- gamma-CuBr (F-43m): SCAN K$_0$ 50 GPa [experiment: bulk modulus = 36.6 GPa (powder, high-pressure neutron diffraction)]
- AlTi$_4$N$_3$ (P6$_3$/mmc): vdW-DF3-opt2 K$_0$ 207 GPa [experiment: bulk modulus = 216 GPa (MAX phase)]
- B1 rubidium chloride: HSEsol K$_0$ 17 GPa [experiment: bulk modulus = 16.33 GPa (rock salt, 300 K, adiabatic, from single-crystal elastic constants, resonance)]
- mcconnellite (cuprous chromite): vdW-DF2 K$_0$ 139 GPa [experiment: bulk modulus = 156 GPa (delafossite, powder, 298 K, 3rd-order Birch-Murnaghan fit, high-pressure XRD)]
- diamond-cubic Ge (Fd-3m), on the r2SCAN structure: RPA K$_0$ 80 GPa [experiment: bulk modulus = 77.2 GPa (diamond, 298 K)]
- siderite (iron carbonate) (R$\bar{3}$c): r2SCAN, Reuss's bound, as under hydrostatic pressure K$_0$ 116 GPa [experiment: bulk modulus = 117 GPa]
- PrRu4P12 (Im-3): r2SCAN, Reuss's bound at 300 K K$_0$ 168 GPa [experiment: bulk modulus = 207 GPa (give or take 12, at room temperature, by x-ray diffraction under pressure, on a powder)]
- Tl (P63/mmc): BEEF-vdW K$_0$ 23 GPa [experiment: bulk modulus = 35.9 GPa (hcp)]
- CaFeSi$_2$O$_6$ (C2/c): LAK, Reuss's bound, as under hydrostatic pressure K$_0$ 118 GPa [experiment: bulk modulus = 119 GPa (hedenbergite, powder, isothermal, pressure derivative assumed 4, static compression)]
- rhombohedral antimony telluride (R$\bar{3}$m): optB86b-vdW, Reuss's bound, as under hydrostatic pressure K$_0$ 34 GPa [experiment: bulk modulus = 30.2 GPa (powder, high-pressure X-ray diffraction)]
- sodium bromate (P2$_1$3): PBE0 K$_0$ 27 GPa [experiment: bulk modulus = 29.71 GPa (cubic, single crystal, 300 K, Hill average of single-crystal constants, adiabatic, ultrasonic pulse)]
- gadolinium aluminate perovskite (Pnma): BEEF-vdW K$_0$ 181 GPa [experiment: bulk modulus = 191 GPa (orthorhombic perovskite, single crystal, single-crystal XRD)]
- kieserite-type FeSO$_4$·H$_2$O: PBE+D3, Reuss's bound, as under hydrostatic pressure (remark: D3 may have made this false) K$_0$ 47 GPa [experiment: bulk modulus = 45.2 GPa (high-pressure XRD)]
- vanadium aluminum carbide MAX phase (P6$_3$/mmc): PBE K$_0$ 172 GPa [experiment: bulk modulus = 152 GPa (sound velocities)]
- LiN3 (C2/m): PBE0 K$_0$ 35 GPa [experiment: bulk modulus = 19.1 GPa (equation of state)]
- RbCaF3 (Pm-3m), on the r2SCAN structure: RPA K$_0$ 55 GPa [experiment: bulk modulus = 50.33 GPa (perovskite, 298 K, adiabatic, ultrasonic pulse)]
- yttrium hexaboride (Pm$\bar{3}$m): vdW-DF3-opt2 K$_0$ 175 GPa [experiment: bulk modulus = 165.9 GPa (cubic CaB6-type, 300 K, synchrotron X-ray diffraction in diamond anvil cell)]
- iron monoaluminide (Pm$\bar{3}$m): r2SCAN+rVV10 K$_0$ 111 GPa [experiment: bulk modulus = 138 GPa (298 K, isothermal)]
- cassiterite (tin dioxide): BEEF-vdW K$_0$ 166 GPa [experiment: bulk modulus = 218 GPa (cassiterite, isothermal)]
- rock-salt cesium hydride (Fm$\bar{3}$m): revTPSS K$_0$ 9 GPa [experiment: bulk modulus = 8 GPa (NaCl structure)]
- alpha-Sn (Fd-3m): revPBE+D3 K$_0$ 40 GPa [experiment: bulk modulus = 42.6 GPa (α (diamond cubic))]
- C54 titanium disilicide (Fddd): rev-vdW-DF2 K$_0$ 143 GPa [experiment: bulk modulus = 148.9 GPa (single crystal, Hill average of Nakamura's measured elastic constants)]
- spinel ZnFe2O4 (Fd-3m): revPBE+D3 K$_0$ 157 GPa [experiment: bulk modulus = 182.4 GPa (franklinite, single crystal, adiabatic, synthetic crystal, ultrasonic)]
- rock-salt nickel oxide: r2SCAN0 K$_0$ 226 GPa [experiment: bulk modulus = 205 GPa (bunsenite, single crystal, 298 K, adiabatic)]
- rock-salt cesium fluoride: HSE06 K$_0$ 22 GPa [experiment: bulk modulus = 23.89 GPa (NaCl structure, 298 K, from single-crystal elastic constants)]
- L12 NbRh$_3$: r2SCANh K$_0$ 286 GPa
- zinc-blende gallium antimonide (F$\bar{4}$3m): vdW-DF-cx K$_0$ 50 GPa [experiment: bulk modulus = 56.2 GPa (300 K, from elastic constants)]
- anti-NiAs-type chromium monohydride: LAK K$_0$ 66 GPa [experiment: bulk modulus = 248 GPa (298 K, DAC XRD compression)]
- CeOs4P12 (Im-3): BLYP K$_0$ 144 GPa [experiment: bulk modulus = 150 GPa (filled skutterudite, LaFe4P12 type, x-ray diffraction)]
- magnetite (iron(II,III) oxide): PBE K$_0$ 170 GPa [experiment: bulk modulus = 187 GPa (spinel, 298 K, isothermal, second-order Birch-Murnaghan fit, high-pressure X-ray diffraction)]
- alpha-LiAlSi$_2$O$_6$: LDA K$_0$ 149 GPa [experiment: bulk modulus = 145 GPa (resonant ultrasound spectroscopy)]
- pyrite cobalt disulfide: B3LYP, Reuss's bound, as under hydrostatic pressure K$_0$ 44 GPa [experiment: bulk modulus = 118.3 GPa (cattierite, single crystal, linear P-V fit to 3.6 GPa, static compression)]